Calculated properties

crystal & symmetry & system & experiment & theory & remark & result \\
\hline
Co2PtSi6 & P-3m1 & - & - & r2SCAN & - & mean atomic volume 13.6 Å3/atom \\
Ag1 Bi1 Cl2 S1 & Cmcm & - & a = 3.971, b = 13.712, c = 8.824 Å (orthorhombic Cmcm, X-ray diffraction, on the paper's own axes) & r2SCAN+D3(BJ) & - & theoretical density 5.888 g cm⁻³; mean NN distance 2.641 Å; cell parameter a 3.987 Å; length of lattice vector b 13.62 Å; unit cell dimension c 8.722 Å; Ag-site bond length averaged over the 2 nearest neighbours 2.443 Å \\
Mg1 O2 Zn1 & R-3m & (0001) plane strained biaxially by +0.8% & - & rigid-ion Morse (force field) & - & frequency of the lowest Γ-point optical mode (negative values denote imaginary frequencies) 189.7 cm-1 \\
ZnCr$_{2}$O$_{4}$ (zinc chromite) & I4$_{1}$/amd & (001) plane strained biaxially by +0.75% & - & PET-OMat-S (machine-learned potential) & doubtful & strain-induced change in total energy 0.991 meV/atom; avg. in-plane stress (+ = tension) 1.934 GPa \\
Pb4 Se1 Te3 & R3m & - & - & PBEsol & - & theoretical band gap 0.32 eV \\
Hg1 S1 Se1 Zn1 & P3m1 & +1.6% biaxial strain parallel to (0001), zero out-of-plane strain & - & PBEsol & - & strain-induced change in total energy 4.471 meV/atom; avg. in-plane stress (+ = tension) 1.935 GPa \\
Li1 Si4 Sn2 & Amm2 & - & - & r2SCAN+rVV10 & doubtful: it includes the strain energy of another functional's geometry & E$_{f}$ 0.28 eV atom⁻¹ \\
Cd1 O3 Pb1 Zn1 & P4mm & - & - & LDA & - & D(E) averaged from about 0.4 eV below to about 0.4 eV above E$_{F}$ 0.066 states/eV per atom \\